Simulation summary

[DFT-r2SCAN] CaMg2Sb2 (P-3m1): single-crystal elastic constant C33 = 75.31 GPa, single-crystal elastic constant C44 = 30.30 GPa, Voigt-Reuss-Hill Poisson ratio ν_VRH = 0.225, aggregate compressional wave velocity VP = 4.633 km s⁻¹, shear sound speed (polycrystalline) = 2.761 km s⁻¹, Debye temperature ΘD from the average sound velocity = 297.8 K; vs measured: longitudinal speed of sound = 4.33 km/s (polycrystal), transverse speed of sound = 2.716 km/s (polycrystal)
[mBJ] Ba2HgB2O6 (R-3m), at 7.5 GPa (remark: doubtful): directional harmonic mean hole mass ⟨1/mh*⟩⁻¹ = 1.473 m_e
[DFT-r2SCAN] Heusler YAu₂In: V/N = 21.0 Å³ per atom; vs measured: volume = 20.58 Å³/atom (diffraction)
[PBE+U] cubic GeTiO₃: electron effective mass = 0.28 m_e